Computed values

ordered PdGe0.25Si0.75 (space group No. 36) was studied in DFT-PBE, where its DOS near E_F (about ±0.4 eV) equals 0.272 states/eV per atom.
PtPdGe2 (space group No. 31) (pressurized to 2.5 GPa) was studied in optB88-vdW, where its DOS near E_F (about ±0.2 eV) equals 0.273 states/eV per atom.
As measured, SrCl2 (Fm-3m) has a formation enthalpy of -828.9 kJ/mol (cubic, 298 K). Within DFT-PBE, fluorite-type strontium chloride (relaxed from the fluorite structure) (remark: doubtful: it includes the strain energy of another functional's geometry) is found to have an enthalpy of formation of -2.5 eV per atom.
Sr2NbTiO6 (space group P4/mmm) (+2% uniaxial strain along [001]) was studied in optB86b-vdW, where its DOS near E_F (about ±0.2 eV) equals 0.205 states/eV per atom.
Hf2SiRuN4 (space group No. 47) was studied in SCAN, where its net magnetization equals 0.2 Bohr magnetons per atom.
Experimentally, HfSe2 (1T, P-3m1) has a smallest direct gap of 2.02 eV (reflectivity). hafnium diselenide (space group No. 29) was studied in DFT-HSE06, where its calculated smallest direct gap equals 1.884 eV.
HfSnO4 (space group Cmmm) was studied in DFT-PBEsol, where its static relative permittivity equals 17.
Within DFT-PBEsol, MgZn5O6 (space group No. 21) (uniaxially strained by -3% along [001]) is found to have a calculated smallest direct gap of 0.946 eV.
H2HfWO6 (space group No. 148) was studied in PET-MAD-S 1.6 (machine-learned potential) (remark: without LO-TO splitting), where its highest optical phonon frequency at Γ equals 1334 1/cm.
Fe2CoNi (space group No. 99) was studied in EAM (force field) (remark: doubtful: it relaxed to a cell whose proportions differ from the given one's by over 8%), where its cell volume per atom equals 11 Å3/atom.
Within DFT-PBE, CsNiCl3-type cesium cadmium bromide (uniaxially strained by -1% along [11-20]) (remark: without LO-TO splitting) is found to have a highest optical phonon frequency at Γ of 168 1/cm.
Within PBE+D2, CoCu2 (space group P-3m1) is found to have a DOS near E_F (about ±0.2 eV) of 0.765 states/eV per atom, an average Fermi velocity of 3.976 10⁵ m/s, a DOS spin polarization near E_F of -57.51 % and a largest local magnetic moment (spin contribution) of 1.611 μB.
Experimentally, Ru (P63/mmc) has a volume of 13.57 Å³/atom (diffraction). hcp ruthenium (space group No. 194) was studied in DFT-PBEsol, where its cell volume per atom equals 13 Å3/atom.
ordered LuRuGe0.5Si0.5 (space group No. 31) was studied in DFT-PBE (remark: doubtful), where its c equals 7.221 Å.
ordered Mg0.5Zn0.5SiO3 (space group No. 146) was studied in rigid-ion Morse (force field), where its C44 equals 63.75 GPa, its Poisson's ratio (Hill) equals 0.322, its v_L (polycrystal) equals 8.250 km s⁻¹, its transverse wave speed c_T in a polycrystalline solid equals 4.229 km s⁻¹ and its θ_D from the mean sound velocity equals 674.0 K.
purple plague (AuAl2) (space group No. 225) was studied in r²SCAN+D3(BJ), where its DOS near E_F (about ±0.2 eV) equals 0.291 states/eV per atom and its average Fermi velocity equals 11.25 10⁵ m/s.